Task: estimate the PBEsol result for C12H30I4N2 (C2/m) (at 6 GPa) (remark: without LO-TO splitting).
Answer: maximum zone-center phonon frequency (no LO-TO splitting) 3103 cm⁻¹
Experimentally, C12H30I4N2 (C2/m) at ambient pressure has a highest zone-centre phonon of 3011 cm⁻¹ (ATR infrared).

Task: estimate the rVV10 result for C4Te6 (P2_1/c) (remark: without LO-TO splitting).
Answer: maximum zone-center phonon frequency (no LO-TO splitting) 1379 cm⁻¹

Q: What does PET-MAD-S 1.6 (machine-learned potential) give for Nb2MoO8 (Cmm2) (remark: without LO-TO splitting)?
A: The maximum zone-center phonon frequency (no LO-TO splitting) is 884 cm⁻¹.

Task: estimate the PET-OMAD-S (machine-learned potential) result for SrMoSe4 (I41/amd) (remark: without LO-TO splitting).
Answer: maximum zone-center phonon frequency (no LO-TO splitting) 359 cm⁻¹

Task: estimate the PET-MAD-S 1.6 (machine-learned potential) result for Zn5SnSe4Te2 (Pmm2) (remark: without LO-TO splitting).
Answer: maximum zone-center phonon frequency (no LO-TO splitting) 165 cm⁻¹

Task: estimate the PET-OMat-S (machine-learned potential) result for Ta2Nb2SiC2 (R3m) (remark: without LO-TO splitting).
Answer: maximum zone-center phonon frequency (no LO-TO splitting) 660 cm⁻¹

Q: What does MACE-MPA-0 (machine-learned potential) give for Hf2ZrNi4As4 (I-42m) (remark: without LO-TO splitting)?
A: The maximum zone-center phonon frequency (no LO-TO splitting) is 266 cm⁻¹.

Task: estimate the PET-OMat-S (machine-learned potential) result for Li2MgCl4 (Cmmm) (remark: without LO-TO splitting).
Answer: maximum zone-center phonon frequency (no LO-TO splitting) 366 cm⁻¹

Q: What does PBEsol give for RaAgSH (P4/nmm) (remark: without LO-TO splitting)?
A: The maximum zone-center phonon frequency (no LO-TO splitting) is 859 cm⁻¹.

Q: What does LDA give for Ga2SeS (P-6m2) (remark: without LO-TO splitting)?
A: The maximum zone-center phonon frequency (no LO-TO splitting) is 351 cm⁻¹.
As measured, GaSe0.5S0.5 (alloy, layered hexagonal, P63/mmc) has a highest zone-centre phonon of 340 cm⁻¹ (Raman spectroscopy).

Q: What does PET-MAD-S 1.6 (machine-learned potential) give for Ge2Pb7C3 (Cm) (remark: without LO-TO splitting)?
A: The maximum zone-center phonon frequency (no LO-TO splitting) is 592 cm⁻¹.

Task: estimate the PET-OMat-S (machine-learned potential) result for Mg3La3RuPd2 (P-62m) (remark: without LO-TO splitting).
Answer: maximum zone-center phonon frequency (no LO-TO splitting) 259 cm⁻¹

Q: What does PET-OMat-S (machine-learned potential) give for Co4MnVS8 (R3m) (remark: without LO-TO splitting)?
A: The maximum zone-center phonon frequency (no LO-TO splitting) is 476 cm⁻¹.

Q: What does PBEsol give for MgPb4S3Se2 (R3m) (remark: without LO-TO splitting)?
A: The maximum zone-center phonon frequency (no LO-TO splitting) is 337 cm⁻¹.

Q: What does PET-OMAD-S+D3(BJ) (machine-learned potential) give for C34H42N6NiS4 (P-1) (remark: without LO-TO splitting)?
A: The maximum zone-center phonon frequency (no LO-TO splitting) is 3118 cm⁻¹.

Task: estimate the SevenNet-0 (machine-learned potential) result for Na3SeO4F (I4/mcm) (remark: without LO-TO splitting).
Answer: maximum zone-center phonon frequency (no LO-TO splitting) 861 cm⁻¹

Q: What does PBEsol give for Pb4CdS5 (I4) (remark: without LO-TO splitting)?
A: The maximum zone-center phonon frequency (no LO-TO splitting) is 227 cm⁻¹.

Q: What does PBEsol give for Ta3VRh2 (Fmm2) (remark: without LO-TO splitting)?
A: The maximum zone-center phonon frequency (no LO-TO splitting) is 336 cm⁻¹.

Task: estimate the HSE06+D3(BJ) result for C14H16Ag2N6O8 (P-1) (remark: without LO-TO splitting).
Answer: maximum zone-center phonon frequency (no LO-TO splitting) 3260 cm⁻¹

Task: estimate the PET-OMat-S (machine-learned potential) result for HfCr3N2 (P4mm) (remark: without LO-TO splitting).
Answer: maximum zone-center phonon frequency (no LO-TO splitting) 688 cm⁻¹

Task: estimate the PBEsol result for TaCo2Al5 (I4/mmm) (remark: without LO-TO splitting).
Answer: maximum zone-center phonon frequency (no LO-TO splitting) 394 cm⁻¹

Task: estimate the PET-OMat-S (machine-learned potential) result for PbFCl-type BaFBr (remark: without LO-TO splitting).
Answer: maximum zone-center phonon frequency (no LO-TO splitting) 251 cm⁻¹

Task: estimate the PET-OMAD-S (machine-learned potential) result for Rb3K2LiSb2 (R-3m) (remark: without LO-TO splitting).
Answer: maximum zone-center phonon frequency (no LO-TO splitting) 444 cm⁻¹

Task: estimate the PET-OMat-S (machine-learned potential) result for InAsS4 (I-4) (remark: without LO-TO splitting).
Answer: maximum zone-center phonon frequency (no LO-TO splitting) 391 cm⁻¹